DFT results

formula; space group; system; theory; remark; result; expt.
HfNbW2Si4; Pmm2; -; DFT (r2SCAN); -; density of states within about 0.2 eV of the Fermi level 0.397 states/eV per atom; -
Zr3SSe5; -; two-dimensional crystal, on the lattice of Pt3SSe5; hybrid DFT (HSE06); -; ionization energy 6.03 eV; -
zinc-blende AlAs; F-43m; -1.2% uniaxial strain along [001]; CHGNet 0.3.0 (machine-learned potential); -; "energy relative to the unstrained cell 0.025 meV/atom; uniaxial stress, positive in tension -0.141 GPa"; -
PbCaW2S6; P4/mmm; -; DFT-PBE; -; volume 21.5 Å³ per atom; -
orthorhombic FeSeS; Pmn21, orthorhombic; +2.4% biaxial strain in the (100) plane; DFT-PBE; -; lowest optical phonon at the zone centre (negative if imaginary) 156.3 cm⁻¹; -
trigonal ordered Mg0.5Cd0.5Te; P3m1, trigonal; -; DFT-PBEsol; -; calculated smallest direct gap 1.234 eV; -
PtS; P42/mmc; -; DFT-PBE; -; "lattice constant a 3.530 Å; lattice constant c 6.108 Å; density 9.913 g/cm³; mean distance to the nearest neighbour 2.334 Å"; a = 3.47, c = 6.11 Å (cooperite, 298 K, X-ray diffraction), density 10.04 g/cm³ (298 K)
Ba3Ag2; R-3; -; DFT-PBEsol; -; "lattice constant a 10.32 Å; lattice constant c 18.99 Å; density 5.356 g/cm³; mean distance to the nearest neighbour 3.234 Å; shortest distance from Ba to its first shell of neighbours 3.363 Å; longest distance from Ba to its first shell of neighbours 4.040 Å"; -
orthorhombic InGa2AlSb4; Pmm2, orthorhombic; -2.4% biaxial strain in the (001) plane; DFT (LDA); -; calculated band gap 0.27 eV; -
PtTe2; -; two-dimensional crystal; hybrid DFT (HSE06); -; calculated smallest direct gap 1.567 eV; -
GeS; -; two-dimensional crystal, +1% biaxial strain in its plane; HSE06@PBE; -; calculated band gap 2.49 eV; -
cubic K3Bi; Fm-3m, cubic; -; DFT-PBEsol; -; volume 39.0 Å³ per atom; K3Bi (P63/mmc): volume 45.17 Å³/atom (diffraction)
trigonal MnFe2; P-3m1, trigonal; +1.5% biaxial strain in the (10-10) plane; DFT-PBE; -; "density of states within about 0.2 eV of the Fermi level 1.228 states/eV per atom; mean Fermi velocity 2.702 10⁵ m/s; spin polarisation near the Fermi level 54.03 %; largest spin moment on one atom 2.118 μB; energy relative to the unstrained cell 6.000 meV/atom; mean in-plane stress, positive in tension 5.637 GPa"; -
orthorhombic ordered PbS0.2Se0.8; Immm, orthorhombic; -; mBJ; doubtful; hole mass (harmonic mean over directions) 0.164 m_e; -
hexagonal Fe9Cu3C5; P-62m, hexagonal; -; DFT-PBE; -; "lattice constant a 8.358 Å; lattice constant c 2.606 Å"; -
hexagonal TiAl; P-6m2, hexagonal; -1.6% biaxial strain in the (11-20) plane; DFT-PBEsol; -; lowest optical phonon at the zone centre (negative if imaginary) 170.2 cm⁻¹; -